DFT results

As measured, unstrained BeTe (F-43m) has a band gap of 2.8 eV. With PBE+D4, we obtain for BeTe (space group F-43m) (+2.4% biaxial strain in the (110) plane) a calculated band gap of 1.81 eV.
Calculations on GaHSiSr (space group P3m1) (-2% biaxial strain in the (0001) plane) with PBEsol yield a calculated band gap of 0.43 eV.
Calculations on indium palladium antimonide (InPd2Sb) (space group P-6m2) (on the lattice of InCu2Sb) with PBE yield a calculated band gap of 0.00 eV.
When CsI (Pm-3m) is measured, the band gap is 6.2 eV. Calculations on CsCl-type caesium iodide (space group Pm-3m) with HSE06@PBE yield a calculated band gap of 4.92 eV.